We ran DFT (r2SCAN) on BaMgTe2O7 (Ama2) and found that its volume is 14.1 Å³/atom. In the lab, BaMgTe2O7 (Ama2) shows a volume of 14.04 Å³/atom (296 K, diffraction).

When PbSrTi₂O₆ (#225) is calculated with DFT-PBEsol, the volume is 11.9 Å³/atom.